Calculated properties

We ran r²SCAN+U on rhombohedral NiMnF₆ (R-3) and found that its largest atomic magnetic moment is 2.56 μ_B, its magnetization is 0.64 T and its ferromagnetic stabilization energy relative to the lowest competing magnetic order is 5 meV per magnetic atom. In experiments on it, the saturation moment per atom is 0.569 μB (LiSbF6 type, 4.2 K, magnetization vs 1/H). We ran r²SCAN+rVV10 on Co2TeS (Pmmn) and found that its largest atomic magnetic moment is 1.60 μ_B, its magnetization is 0.00 T, its modulus of the electron spin polarization P(E_F) is 0.0 % and its ferromagnetic stabilization energy relative to the lowest competing magnetic order is -8.2 meV per magnetic atom. We ran r²SCAN+U on rhombohedral FeSn(BO₃)₂ (R-3) and found that its largest atomic magnetic moment is 3.52 μ_B, its magnetization is 0.00 T and its ferromagnetic stabilization energy relative to the lowest competing magnetic order is -1 meV per magnetic atom. When tetragonal TlCuMnS₂ (P4/nmm) is calculated with DFT-r2SCAN, the largest atomic magnetic moment is 3.81 μ_B, the magnetization is 0.00 T, the modulus of the electron spin polarization P(E_F) is 0.0 % and the ferromagnetic stabilization energy relative to the lowest competing magnetic order is -476 meV per magnetic atom. We ran r²SCAN+U on tetragonal NdNiO₂ (P4/mmm) (remark: 4f moments left out) and found that its largest atomic magnetic moment is 1.12 μ_B, its magnetization is 0.00 T, its modulus of the electron spin polarization P(E_F) is 0.0 % and its ferromagnetic stabilization energy relative to the lowest competing magnetic order is -48 meV per magnetic atom. When orthorhombic Rb₂Fe₃S₄ (Ibam) is calculated with DFT-r2SCAN, the largest atomic magnetic moment is 3.18 μ_B, the magnetization is 0.00 T and the ferromagnetic stabilization energy relative to the lowest competing magnetic order is -131 meV per magnetic atom. When rhombohedral CaNi₃ (R-3m) is calculated with r²SCAN+rVV10, the largest atomic magnetic moment is 0.50 μ_B, the magnetization is 0.21 T and the modulus of the electron spin polarization P(E_F) is 52 %. We ran r²SCAN+U on Sr2Co2O5 (Pmc21) and found that its largest atomic magnetic moment is 2.83 μ_B, its magnetization is 0.00 T and its ferromagnetic stabilization energy relative to the lowest competing magnetic order is -171 meV per magnetic atom. In experiments on SrCoO2.5 (Ima2), the ordered moment is 3.12 μB (for Co, give or take 0.13, the larger of two, on the octahedral site, at 10 K, by neutron diffraction, on a powder). When monoclinic RbKCuBr₄ (P2₁) is calculated with r²SCAN+rVV10, the largest atomic magnetic moment is 0.51 μ_B, the magnetization is 0.00 T and the ferromagnetic stabilization energy relative to the lowest competing magnetic order is -1 meV per magnetic atom. When trigonal RaRu₂O₆ (P-31m) is calculated with DFT-r2SCAN, the largest atomic magnetic moment is 1.38 μ_B and the magnetization is 0.00 T. We ran r²SCAN+U on orthorhombic LiFeRuO₄ (Imma) and found that its largest atomic magnetic moment is 3.67 μ_B, its magnetization is 0.48 T and its ferromagnetic stabilization energy relative to the lowest competing magnetic order is 15.7 meV per magnetic atom. We ran DFT-r2SCAN on GdC4 (C2/m) and found that its largest atomic magnetic moment is 6.89 μ_B, its magnetization is 0.00 T, its modulus of the electron spin polarization P(E_F) is 0.0 % and its ferromagnetic stabilization energy relative to the lowest competing magnetic order is -23 meV per magnetic atom.